Au2Ga2SSe3 (C2, No. 5) by AM05 → calculated band gap 0.47 eV
LaNPZn (R3m, No. 160) by BLYP → calculated band gap 0.00 eV
Cl3HRb4 (Cmmm, No. 65) by RS-DDH → calculated band gap 6.63 eV
Be2Mg2Se3Te (R3m, No. 160), +2% uniaxial strain along [1-100] by DD-RSH-CAM → calculated band gap 2.58 eV
L12 CrNi3 (Pm-3m, No. 221), -1% uniaxial strain along [001] by AM05+SOC → calculated band gap 0.00 eV
PPtY (P-6m2, No. 187) by HSE06 hybrid DFT → calculated band gap 0.00 eV
PtRhVW (Pmmm, No. 47) by PBEsol+SOC → calculated band gap 0.00 eV
La3Ni2Au (P4/mmm), on the lattice of Y3Ni2Au by HISS → calculated band gap 0.00 eV
AgInO8Se2 (C2/m, No. 12) by mBEEF → calculated band gap 1.52 eV
GaP (P4_2/mnm, No. 136) by DD-r²SCANH → calculated band gap 1.93 eV [observed: GaP (F-43m): band gap = 2.26 eV (300 K)]
HfLaMg6 (P4/mmm, No. 123) by HSE06 hybrid DFT → calculated band gap 0.00 eV
CdMgSeTe3Zn2 (Cm, No. 8) by r2SCAN meta-GGA → calculated band gap 1.69 eV
Cd3S3TeZn (Pm, No. 6), +1% biaxial strain in the (010) plane, other dimensions held by r2SCAN meta-GGA → calculated band gap 1.14 eV
Sn2Ge3C (P3m1), -1.2% biaxial strain in the (10-10) plane by HSE06 hybrid DFT → calculated band gap 0.00 eV
CoPtW (Imm2, No. 44), +1% uniaxial strain along [010] by HSE06 hybrid DFT → calculated band gap 0.00 eV
Cl5Cs2FKPd (Cm, No. 8) by r2SCAN meta-GGA → calculated band gap 0.00 eV
MgPb3SnTe5 (R3m, No. 160) by rev-vdW-DF2 → calculated band gap 0.43 eV
Nb2SSeTi2 (Imma, No. 74) by HSE06+D3(BJ) → calculated band gap 0.00 eV
NW2 (P6_3/mmc, No. 194), +1.6% biaxial strain in the (0001) plane by MS2 → calculated band gap 0.00 eV
BaFNaSe (P4/nmm, No. 129) by HSE06 hybrid DFT → calculated band gap 3.80 eV
H2LaO2Y (P-4m2, No. 115), 2 + 2 superlattice by HSE12 → calculated band gap 4.82 eV
Ge3Si (P-4m2, No. 115), at 8 GPa by r2SCAN meta-GGA → calculated band gap 0.56 eV
AgBC4N4 (P-43m, No. 215) by DD-RSH-CAM → calculated band gap 9.12 eV
C2TaTi3 (Pm, No. 6) by HSEsol → calculated band gap 0.00 eV
InO6ScZn3 (R3m, No. 160), at 2 GPa by evGW0@r²SCAN → calculated band gap 3.32 eV
Cu2K2S4Th (C2/m, No. 12) by HSE06 hybrid DFT → calculated band gap 2.09 eV [observed: band gap = 2.17 eV (optical measurement)]
H4La4S2SeTe (C2/m, No. 12), +0.8% biaxial strain in the (001) plane by TPSSh → calculated band gap 2.61 eV
AlCa4Ga3O10 (Fmm2, No. 42) by HSE06 hybrid DFT → calculated band gap 4.39 eV
NaRbS2Zn (C2/c, No. 15) by optPBE-vdW → calculated band gap 2.35 eV
Y3ZrO (Pm-3m) by HSE12 → calculated band gap 0.00 eV
I3RbV (P6_3/mmc, No. 194), on the lattice of CsVI3 by r2SCAN meta-GGA → calculated band gap 1.64 eV
Rb2CdZnSb2 (P-6m2) by BEEF-vdW → calculated band gap 0.00 eV